First-principles data

Task: estimate the GGA-PBE result for ordered Ir₂Si₀.₅Ge₀.₅ in P-6m2 (remark: doubtful: it includes the strain energy of another functional's geometry).
Answer: formation energy per atom -0.13 eV atom⁻¹

Task: estimate the HSE06@PBE result for antimony triselenide in Pnnm.
Answer: calculated Eg (direct) 0.680 eV
When Sb2Se3 (orthorhombic, Pnma) is measured, the smallest direct gap is 1.17 eV (298 K).

Q: What does GW (G0W0@PBE) give for alane in R-3c?
A: The calculated Eg (direct) is 4.340 eV.
Experimentally, it has an optical gap of 3.72 eV (powder, UV-vis diffuse reflectance absorption edge).

Q: What does PET-OMat-S (machine-learned potential) give for ordered Sn₀.₂Ge₀.₈Te in R3m?
A: The formation energy per atom is -0.14 eV atom⁻¹.

Task: estimate the HSE06@PBE result for BiGaO₃ in R3c ((0001)-plane biaxial strain: -0.75%).
Answer: calculated Eg (direct) 4.622 eV

Q: What does GGA-PBEsol give for CdSnO₂ in P4/mmm?
A: The bulk modulus B is 123 GPa.

Task: estimate the PET-MAD-S 1.6 (machine-learned potential) result for GaAlNAs in P3m1 ((0001)-plane biaxial strain: -2%).
Answer: strain energy per atom 7.816 meV/atom and average in-plane stress (σxx + σyy)/2 (tensile > 0) -3.844 GPa

Task: estimate the GGA-PBE result for CsAu₃Se₂ in P-3m1 (remark: doubtful).
Answer: average electron effective mass 0.40 mₑ

Q: What does GGA-PBEsol give for GaVS4 in Cmmm (remark: doubtful)?
A: The density of states N(E) averaged over approximately EF ± 0.2 eV is 0.394 states/eV per atom.

Task: estimate the GGA-PBE result for ordered ZnSn₀.₅Ge₀.₅O₃ in R3 (remark: doubtful).
Answer: hole effective mass (harmonic mean over directions) 2.499 mₑ

Q: What does EAM (force field) give for Fe₃CoNi₃ in Cm?
A: The lowest ω_opt(Γ) (< 0 if imaginary) is 129.3 cm⁻¹.

Task: estimate the PBE+D3(BJ) result for InAs in P4/nmm (remark: doubtful).
Answer: Fermi velocity averaged over the Fermi surface 5.138 10⁵ m/s

Task: estimate the GGA-PBEsol result for hcp yttrium.
Answer: density of states N(E) averaged over approximately EF ± 0.2 eV 1.992 states/eV per atom and Fermi velocity averaged over the Fermi surface 2.690 10⁵ m/s

Q: What does rev-vdW-DF2 give for WHfS2Te2 in P-6m2 (+1% biaxial strain in the (0001) plane)?
A: The density of states N(E) averaged over approximately EF ± 0.2 eV is 0.465 states/eV per atom.

Task: estimate the GGA-PBE result for CuAu-ordered Ga₀.₅Al₀.₅N ((001)-plane biaxial strain: +1%).
Answer: calculated electronic band gap 2.61 eV

Q: What does GGA-PBEsol give for ordered Cd₀.₅Zn₀.₅S₀.₅Se₀.₅ in P3m1 (-0.8% [0001] uniaxial strain)?
A: The calculated electronic band gap is 0.62 eV.
Experiment gives Cd0.5Zn0.5S0.5Se0.5 (wurtzite, P63mc) a band gap of 2.45 eV (film, 300 K, optical transmission).

Q: What does LAK give for HfTi₂N₂O in I4mm (remark: doubtful: it includes the strain energy of another functional's geometry)?
A: The formation energy per atom is -2.02 eV atom⁻¹.

Q: What does GGA-PBEsol give for Ba₂ScTaO₆ in Pmm2 ((010)-plane biaxial strain: -3%) (remark: doubtful)?
A: The relative permittivity εr (electronic contribution, averaged over directions) is 5.173 and the directionally averaged long-wavelength refractive index is 2.274.

Task: estimate the EAM (force field) result for FePdCo₂ in I4/mmm ((001)-plane biaxial strain: +1.2%).
Answer: strain energy per atom 0.988 meV/atom and average in-plane stress (σxx + σyy)/2 (tensile > 0) 0.982 GPa

Q: What does GGA-PBE give for sodium peroxide in Immm ((010) biaxial strain, ε∥ = -3.6%, ε⊥ = 0)?
A: The average electron effective mass is 0.77 mₑ.

Q: What does WC give for ScHf2V in Pmm2?
A: The net magnetic moment μ is 0.23 μB/atom.

Task: estimate the optB86b-vdW result for CdCuO2 in R3m.
Answer: density of states N(E) averaged over approximately EF ± 0.2 eV 0.800 states/eV per atom, Fermi velocity averaged over the Fermi surface 1.932 10⁵ m/s and maximum atom-resolved spin moment 0.000 μB

Q: What does WC give for C15 ScAl2 in Fd-3m (remark: without LO-TO splitting)?
A: The highest phonon wavenumber at q = 0 (without LO–TO splitting) is 484 cm⁻¹.

Task: estimate the LAK result for TiW₂NbC₄ in Pmm2 (under 10 GPa).
Answer: atomic volume 10.7 Å^3/atom

Task: estimate the GGA-PBE result for ZrSi2N4 in Pm (-3.6% uniaxial strain along [010]).
Answer: calculated Eg (direct) 1.875 eV

Task: estimate the GGA-PBE result for ZrTaAlC in P63mc.
Answer: density ρ 8.205 g/cm3 and average nearest-neighbor distance 2.390 Å

Q: What does WC give for NiPt in Pm-3m?
A: The density of states N(E) averaged over approximately EF ± 0.2 eV is 1.715 states/eV per atom.

Q: What does GFN1-xTB (tight binding) give for PbSi₇ in R3m?
A: The atomic volume is 24.1 Å^3/atom.

Q: What does PBE+U give for Eu₂Pd₃AuSi₄ in P-4m2?
A: The maximum atom-resolved spin moment is 6.690 μB.

Task: estimate the vdW-DF-cx result for NbTiSi₂ in Cmmm.
Answer: density of states N(E) averaged over approximately EF ± 0.2 eV 0.506 states/eV per atom

Q: What does GGA-PBE give for ordered CsGeBr₁.₅I₁.₅ in Pmmm (under 1.5 GPa)?
A: The atomic volume is 37.2 Å^3/atom.

Q: What does MACE-MPA-0 (machine-learned potential) give for ordered Ba₀.₅Ca₀.₅HfO₃ in Fm-3m?
A: The lowest ω_opt(Γ) (< 0 if imaginary) is -177.8 cm⁻¹.